Simulation summary

Compound & Symmetry & Case & Functional & Remark & Result & measured \\
\hline
ZnSe & - & initially cubic ZB & r²SCAN & - & ρ$_{calc}$ 5.272 g cm⁻³; mean distance to the closest neighbouring atom 2.453 Å; a 5.666 Å; shortest Zn–X distance (X any atom) 2.453 Å & density = 5.26 g/cm³ (cubic), a = 5.669 Å (300 K) \\
BaNbP$_{2}$ & No. 166 & - & r²SCAN & - & ρ$_{calc}$ 5.372 g cm⁻³; mean distance to the closest neighbouring atom 2.728 Å; a 3.798 Å; lattice constant c 21.69 Å; average distance from the Nb site to its 6 nearest neighbors 2.597 Å & - \\
Li3VS3Te & R3m & - & PBEsol & - & ρ$_{calc}$ 2.275 g cm⁻³; mean distance to the closest neighbouring atom 2.285 Å; a 8.777 Å; average distance from the Li site to its 6 nearest neighbors 2.678 Å & - \\
Na$_{8}$SF$_{6}$ & No. 148 & - & r²SCAN & - & ρ$_{calc}$ 2.381 g cm⁻³; mean distance to the closest neighbouring atom 2.228 Å; a 9.559 Å; lattice constant c 8.724 Å; d$_{avg}$ (Na site to first-shell neighbours) 2.334 Å & - \\
Ti$_{3}$Ag & No. 221 & - & r²SCAN & - & ρ$_{calc}$ 6.136 g cm⁻³; mean distance to the closest neighbouring atom 2.887 Å; a 4.083 Å; average distance from the Ag site to its 12 nearest neighbors 2.887 Å & - \\
Sc$_{2}$AuIn$_{8}$ & No. 123 & - & r²SCAN & - & ρ$_{calc}$ 7.877 g cm⁻³; mean distance to the closest neighbouring atom 3.002 Å; a 4.639 Å; lattice constant c 11.81 Å; average distance from the Au site to its 8 nearest neighbors 2.826 Å & - \\
Ag$_{3}$In$_{4}$ & No. 166 & - & PBEsol & - & ρ$_{calc}$ 8.855 g cm⁻³; mean distance to the closest neighbouring atom 2.871 Å; a 3.247 Å; lattice constant c 48.24 Å; average distance from the In site to its 12 nearest neighbors 3.145 Å & - \\
TaCu$_{2}$ & No. 69 & - & r²SCAN & - & ρ$_{calc}$ 12.41 g cm⁻³; mean distance to the closest neighbouring atom 2.569 Å; a 3.927 Å; length of lattice vector b 3.932 Å; lattice constant c 10.67 Å; average distance from the Ta site to its 12 nearest neighbors 2.752 Å & - \\
NaCl-type LiBr & - & - & PBEsol & - & ρ$_{calc}$ 3.643 g cm⁻³; mean distance to the closest neighbouring atom 2.705 Å; a 5.410 Å; shortest Li–X distance (X any atom) 2.705 Å & density = 3.47 g/cm³ (given as specific gravity), a = 5.5 Å (rock-salt, powder X-ray diffraction) \\
Ge$_{4}$H$_{6}$Cl$_{10}$Si$_{4}$ & No. 2 & - & HSE06+D3 & - & ρ$_{calc}$ 2.134 g cm⁻³; mean distance to the closest neighbouring atom 1.826 Å; a 6.417 Å; length of lattice vector b 9.106 Å; lattice constant c 10.24 Å; d$_{avg}$ (Ge site to first-shell neighbours) 1.526 Å & - \\
In$_{4}$AlSb$_{5}$ & No. 166 & - & r²SCAN & - & ρ$_{calc}$ 6.667 g cm⁻³; mean distance to the closest neighbouring atom 2.982 Å; a 4.266 Å; lattice constant c 51.93 Å; average distance from the Al site to its 6 nearest neighbors 2.875 Å & - \\
Co$_{2}$Cu$_{2}$GaSb & No. 187 & - & PBEsol & - & ρ$_{calc}$ 9.366 g cm⁻³; mean distance to the closest neighbouring atom 2.426 Å; a 4.188 Å; lattice constant c 5.093 Å; average distance from the Cu site to its 14 nearest neighbors 2.707 Å & - \\
LiAg3C4N4S4 & P1 & - & PBEsol & - & ρ$_{calc}$ 3.374 g cm⁻³; mean distance to the closest neighbouring atom 1.518 Å; a 6.104 Å; length of lattice vector b 6.160 Å; lattice constant c 7.743 Å; d$_{avg}$ (Li site to first-shell neighbours) 1.950 Å & - \\
C$_{3}$H$_{20}$N$_{4}$Te$_{10}$ & No. 42 & - & HSE06+D3 & - & ρ$_{calc}$ 3.192 g cm⁻³; mean distance to the closest neighbouring atom 1.438 Å; a 8.866 Å; length of lattice vector b 22.23 Å; lattice constant c 14.66 Å; d$_{avg}$ (Te site to first-shell neighbours) 1.929 Å & - \\
Sc5Fe4Pd & P4/mmm & - & r²SCAN & - & ρ$_{calc}$ 5.363 g cm⁻³; mean distance to the closest neighbouring atom 2.760 Å; a 3.339 Å; lattice constant c 15.40 Å; average distance from the Fe site to its 8 nearest neighbors 2.780 Å & - \\
ScGaWO$_{6}$ & No. 163 & - & r²SCAN & - & ρ$_{calc}$ 6.496 g cm⁻³; mean distance to the closest neighbouring atom 1.958 Å; a 5.038 Å; lattice constant c 9.174 Å; average distance from the Sc site to its 6 nearest neighbors 2.147 Å & - \\
Rb$_{2}$PbSb$_{2}$ & No. 72 & - & HSE06 & - & ρ$_{calc}$ 4.528 g cm⁻³; mean distance to the closest neighbouring atom 3.262 Å; a 7.874 Å; length of lattice vector b 15.02 Å; lattice constant c 7.711 Å; average distance from the Pb site to its 4 nearest neighbors 2.919 Å & - \\
Ca$_{2}$Cr$_{2}$N$_{3}$ & No. 12 & - & PBEsol & - & ρ$_{calc}$ 4.344 g cm⁻³; mean distance to the closest neighbouring atom 2.010 Å; a 10.17 Å; length of lattice vector b 3.186 Å; lattice constant c 5.524 Å; β (conventional cell) 104.9 ° & - \\
Ga$_{2}$Al$_{2}$NP$_{3}$ & No. 156 & - & r²SCAN & - & ρ$_{calc}$ 3.513 g cm⁻³; mean distance to the closest neighbouring atom 2.198 Å; a 3.673 Å; lattice constant c 12.15 Å; average distance from the P site to its 4 nearest neighbors 2.313 Å & - \\
C$_{8}$H$_{18}$N$_{2}$Te$_{4}$ & No. 12 & under an applied pressure of 1 GPa & r2SCAN+D3(BJ) & - & ρ$_{calc}$ 2.875 g cm⁻³; mean distance to the closest neighbouring atom 1.227 Å; distance from carbon to the closest atom in its first coordination shell 1.087 Å; maximum first-shell bond length around carbon 1.493 Å; relative volume variation -14.73 % & - \\
SrVSbO$_{6}$ & No. 2 & P-1 ordering, 33% unlike pairs & r²SCAN & - & ρ$_{calc}$ 4.702 g cm⁻³; mean distance to the closest neighbouring atom 1.890 Å; a 5.208 Å; length of lattice vector b 7.293 Å; lattice constant c 7.517 Å & - \\
L21 NbCo$_{2}$Al & - & - & r²SCAN & - & ρ$_{calc}$ 7.567 g cm⁻³; mean distance to the closest neighbouring atom 2.568 Å; a 5.932 Å; average distance from the Co site to its 8 nearest neighbors 2.568 Å & a = 5.94 Å \\
CuZn$_{7}$ & No. 225 & - & r²SCAN & - & ρ$_{calc}$ 7.875 g cm⁻³; mean distance to the closest neighbouring atom 2.688 Å; a 7.604 Å; average distance from the Cu site to its 12 nearest neighbors 2.688 Å & - \\
HfSn$_{3}$O$_{8}$ & No. 3 & - & r²SCAN & - & ρ$_{calc}$ 7.652 g cm⁻³; mean distance to the closest neighbouring atom 2.035 Å; a 4.794 Å; length of lattice vector b 5.735 Å; lattice constant c 5.230 Å; β (conventional cell) 90.64 ° & - \\
C3Si7 & Cm & - & r²SCAN & - & ρ$_{calc}$ 2.844 g cm⁻³; mean distance to the closest neighbouring atom 1.993 Å; a 11.43 Å; length of lattice vector b 3.299 Å; lattice constant c 8.316 Å; β (conventional cell) 119.9 ° & - \\
Nb4WMo3 & I4/mmm & I4/mmm order with 50% unlike pairs & r²SCAN & - & ρ$_{calc}$ 10.47 g cm⁻³; mean distance to the closest neighbouring atom 2.786 Å; a 4.553 Å; lattice constant c 25.80 Å & - \\
Y$_{2}$Ru$_{3}$RhB$_{4}$C$_{2}$ & No. 21 & - & r²SCAN & - & ρ$_{calc}$ 7.296 g cm⁻³; mean distance to the closest neighbouring atom 1.920 Å; a 5.204 Å; length of lattice vector b 10.93 Å; lattice constant c 5.212 Å; average distance from the Ru site to its 4 nearest neighbors 2.223 Å & - \\
SrCuMn$_{2}$F$_{8}$ & No. 65 & - & r²SCAN & doubtful & ρ$_{calc}$ 4.066 g cm⁻³; mean distance to the closest neighbouring atom 2.079 Å; a 6.895 Å; length of lattice vector b 7.307 Å; lattice constant c 6.696 Å; average distance from the Mn site to its 6 nearest neighbors 2.111 Å & - \\
C4MnNTe5 & C2/c & - & rVV10 & - & ρ$_{calc}$ 4.689 g cm⁻³; mean distance to the closest neighbouring atom 1.734 Å; a 11.53 Å; length of lattice vector b 7.235 Å; lattice constant c 13.62 Å; β (conventional cell) 109.6 ° & - \\
TcPt3O6 & Cmmm & - & r²SCAN & - & ρ$_{calc}$ 11.43 g cm⁻³; mean distance to the closest neighbouring atom 2.018 Å; a 6.744 Å; length of lattice vector b 9.798 Å; lattice constant c 3.426 Å; average distance from the Tc site to its 8 nearest neighbors 2.184 Å & - \\
Co$_{4}$PdMn & No. 8 & - & PBEsol & doubtful & ρ$_{calc}$ 9.860 g cm⁻³; mean distance to the closest neighbouring atom 2.431 Å; a 8.294 Å; length of lattice vector b 2.515 Å; lattice constant c 7.065 Å; β (conventional cell) 114.9 ° & - \\
YOBr & No. 166 & - & HSE06+D3 & - & ρ$_{calc}$ 4.853 g cm⁻³; mean distance to the closest neighbouring atom 2.478 Å; a 3.811 Å; lattice constant c 30.16 Å; average distance from the Br site to its 3 nearest neighbors 2.918 Å & - \\